Calculated properties

rhombohedral Cd3GeI8 (R-3m), +0.5% biaxial strain in the (0001) plane / rVV10 (remark: without LO-TO splitting) / ω_max(Γ): 141 cm-1
ZnCd2S2Se (P1) / LDA / mean atomic volume: 19.8 Å3/atom
tetragonal BaMgAg2Al (I-4m2) / r²SCAN / average DOS within approximately ±0.2 eV of the Fermi level: 0.535 states/eV per atom / unscreened plasma energy averaged over polarisation directions: 4.736 eV / ωp (basal plane): 5.330 eV / c-axis Drude plasma frequency: 3.234 eV / (ρλ)_avg over directions: 15.28 10⁻¹⁶ Ω m² / ab-plane ρ × λ: 12.14 10⁻¹⁶ Ω m²
Zn4SeS2Te (I-4) / r²SCAN / mean atomic volume: 22.4 Å3/atom
Mo2SSeTe2 (Pm) / rSCAN / average DOS within approximately ±0.2 eV of the Fermi level: 0.223 states/eV per atom
monoclinic NbGa (P2_1/m) / PET-MAD-S 1.6 (machine-learned potential) / mean atomic volume: 16.5 Å3/atom
V7Pt (Im-3m) / PBEsol+DMFT / largest persistent d-electron local moment in the paramagnet: 0.217 μB / largest instantaneous d-shell moment m_inst: 1.912 μB / quasiparticle mass renormalization: 1.300
YGa3N4 (Pmm2), on the lattice of InGa3N4 / r²SCAN / ε(0): 11.0
ZrSnBr8 (P2) / MACE-MPA-0+D3(BJ) (machine-learned potential) / E_form: -1.32 eV atom⁻¹
rhombohedral Li2TlPBr6 (R-3) / GAM / calculated direct band gap: 2.184 eV
RbSbO2 (C2/c) / vdW-DF2 / E_form: -1.74 eV atom⁻¹
trigonal VZr2S6 (P-31m) / r²SCAN (remark: doubtful: it includes the strain energy of another functional's geometry) / E_form: -1.49 eV atom⁻¹
rhombohedral Ir3Te8 / r²SCAN / mean atomic volume: 24.9 Å3/atom
tetragonal PbGe2 (I4_1/amd) / PET-MAD-S 1.6 (machine-learned potential) / elastic stiffness c44: 27.54 GPa / ν (Hill average): 0.307 / longitudinal wave speed cL in a polycrystal: 3.468 km/s / S-wave velocity of the polycrystalline material: 1.830 km/s / θD from elastic constants: 198.2 K
FrKF2 (R-3m), -3.6% biaxial strain in the (0001) plane / HSE06+BSE / Eb^exc of the direct-exciton ground state: 0.893 eV / lowest bright exciton energy: 6.248 eV / refractive index at λ = 589 nm from the Bethe–Salpeter equation: 1.620
monoclinic Mg2Sn2Se3Te (Cm) / HSE06 / calculated direct band gap: 1.111 eV
cubic CrMn2Ga (Fm-3m), +2.4% biaxial strain in the (001) plane, other dimensions held / PET-OMat-S (machine-learned potential) (remark: without LO-TO splitting) / ω_max(Γ): 251 cm-1
CaAl2SnO6 (R3) / SevenNet-0 (machine-learned potential) / elastic stiffness c44: 67.71 GPa / ν (Hill average): 0.285 / longitudinal wave speed cL in a polycrystal: 7.263 km/s / S-wave velocity of the polycrystalline material: 3.983 km/s / θD from elastic constants: 600.7 K
tetragonal ordered SrSe0.8Te0.2 (I4/m) / r²SCAN+rVV10 / calculated direct band gap: 2.774 eV
rock-salt SrO (Fm-3m) / OFR2 / mean atomic volume: 16.9 Å3/atom; vs measured: volume = 17.18 Å³/atom (diffraction)
ReO3-type CaHfF6 / HSE06 / calculated band gap: 9.53 eV
monoclinic La4PAsSb2 (P2/m) / HISS+SOC / mean atomic volume: 31.7 Å3/atom
cubic ScRhNiIn (F-43m) / HSEsol / calculated band gap: 0.00 eV
K3NaC4N4 (Pm) / r²SCAN / highest Gamma-point phonon wavenumber of the calculated cell: 2151 cm-1
HfSeTe (P3m1), +2% biaxial strain in the (0001) plane / HSE06+D3(BJ) / mean atomic volume: 26.8 Å3/atom
Ta2NbV3Mn6 (Cmmm), +2% biaxial strain in the (010) plane / r²SCAN / unit cell dimension a: 4.262 angstrom / b lattice parameter: 12.33 angstrom / c: 6.033 angstrom / ρ_calc: 9.817 g/cm3 / ⟨dNN⟩: 2.524 angstrom / minimum distance from V to its nearest neighbors: 2.499 angstrom
trigonal AgHg2Cu3 (P-3m1) / GGA-PBEsol / mean atomic volume: 15.1 Å3/atom
orthorhombic MgCuZn2O4 (Pmm2) / rVV10 / E_form: -1.50 eV atom⁻¹
rhombohedral Y2Rh3Ge (R-3m) / GGA-PBEsol / E_form: -0.90 eV atom⁻¹
cubic MgScIrRh (F-43m) / PET-OMAD-S (machine-learned potential) / E_form: -0.71 eV atom⁻¹
rhombohedral MgCd2WO6 (R3) / QSGW / calculated band gap: 4.84 eV
tetragonal MgSc4Zr (P4/mmm) / r²SCAN / E_form: 0.01 eV atom⁻¹